DFT results

crystal & symmetry & measured & method & calculated bandgap energy [eV] \\
\hline
Ca2MnN3 & Immm & - & r2SCAN+rVV10 & 0.00 \\
SiH3Cl & Cmc21 & - & DFT-HSE06 & 6.78 \\
monoclinic Ag2CO3 & - & band gap = 2.5 eV (monoclinic) & DFT-HSE06 & 1.87 \\
Ba2Al6S11 & P1 & - & HSEsol & 3.14 \\
SbAs3Se6 & P1 & - & DFT-HSE06 & 1.90 \\
Ti5FeGe2 & P-4m2 & - & DFT-PBEsol & 0.00 \\
HgSi2O4Cl2 & P21/m & - & DFT-HSE06 & 4.52 \\
PON & I-4m2 & - & DFT-HSE06 & 6.64 \\
BaBi2O6 & P-31m & optical gap = 1.93 eV (diffuse reflectance) & DD-r2SCANH with spin-orbit coupling & 3.81 \\
AlHTe & I-4 & - & DFT-r2SCAN & 3.21 \\
Rb2NaOsO6 & Cc & - & DFT-r2SCAN & 1.34 \\
La3CI6 & P-1 & - & DFT-HSE06 & 1.08 \\
TlAgF6 & R-3 & - & DFT-HSE06 & 2.57 \\
Li3Y2As2P & P-3m1 & - & DFT-HSE06 & 0.13 \\
CuF3 & R-3c & - & r2SCANh & 3.23 \\
HgSO4 & Pmn21 & band gap = 4.13 eV (298 K, UV-Vis-NIR transmittance) & DFT-HSE06 & 3.22 \\